When LuNbO4 (space group No. 216) is calculated with PBEsol+D3(BJ)-ATM (remark: without LO-TO splitting), the top zone-centre optical mode is 964 1/cm.
When Hf3NbSn2 (space group No. 38) is calculated with MACE-MPA-0 (machine-learned potential), the ΔH_f is -0.3 eV per atom.
We ran DFT (r2SCAN) on CuMoO4-III (under biaxial strain of -4.5% in the (010) plane) (remark: not the ground state) and found that its b-axis length is 5.062 Å, its lattice constant c is 5.611 Å, its calculated density is 5.851 g/cc, its average nearest-neighbor distance is 1.814 Å, its shortest bond length from Mo to its first coordination sphere is 1.751 Å and its longest Mo bond length in the first coordination shell is 2.311 Å. Experiment gives CuMoO4 (P-1) a = 4.737, b = 4.872, c = 5.864 Å (crystal structure determination, on the paper's own axes).
We ran DFT (r2SCAN) on BHf3N2 (space group No. 71) (under biaxial strain of -1.5% in the (001) plane) and found that its unit-cell edge length a is 3.224 Å, its b-axis length is 4.537 Å, its lattice constant c is 9.902 Å, its calculated density is 13.17 g/cc, its average nearest-neighbor distance is 2.269 Å and its shortest bond length from B to its first coordination sphere is 2.268 Å.
When NiCu2 (space group Cmcm) (on the lattice of TiCu2) is calculated with PET-OMat-S (machine-learned potential), the highest Gamma-point phonon wavenumber of the calculated cell is 168.3 1/cm.
We ran DFT-PBEsol on CoIrNi2Cu8 (space group I4/mmm) and found that its mean density of states in a window of roughly ±0.4 eV centred on E_F is 0.819 states/eV per atom, its shear modulus (VRH average) is 70.63 GPa, its E_Hill is 189.3 GPa, its highest Gamma-point phonon wavenumber of the calculated cell is 277.1 1/cm, its largest atomic spin magnetic moment is 1.640 μ_B and its formation energy referenced to the P4/mmm phases of IrNiCu4 and CoNiCu4 is -15.66 meV per atom.
We ran DFT-PBEsol on GaIr2Ti (space group No. 139) and found that its Θ_D (elastic) is 381.3 K.
We ran DFT (r2SCAN) on ordered Na0.5Li1.5SrS2 (space group No. 8) (remark: doubtful) and found that its electron effective mass m* is 0.67 m_e.
We ran DFT (r2SCAN) on AgBr2Rb (space group No. 166) and found that its calculated density is 4.687 g/cc, its average nearest-neighbor distance is 3.060 Å, its unit-cell edge length a is 4.439 Å, its lattice constant c is 21.99 Å and its mean bond length between the Ag site and its 6 nearest neighbours is 2.955 Å.
We ran DFT-PBEsol on InSb and found that its average volume per atom is 35 Å³/atom. As measured, it has a volume of 34.12 Å³/atom (diffraction).
We ran PET-MAD-S 1.6 (machine-learned potential) on Ra2SrBr6 (space group P-62m) and found that its shear modulus (VRH average) is 12.21 GPa, its E_Hill is 32.33 GPa, its elastic stiffness c11 is 48.04 GPa, its elastic stiffness c12 is 25.52 GPa, its elastic stiffness c13 is 22.55 GPa and its elastic stiffness c33 is 40.14 GPa.
When Sc2AsSe (space group R-3m) (on the lattice of Sc2AsS) is calculated with LAK, the mean density of states in a window of roughly ±0.2 eV centred on E_F is 0.386 states/eV per atom and the ⟨v_F⟩ is 6.047 10⁵ m/s.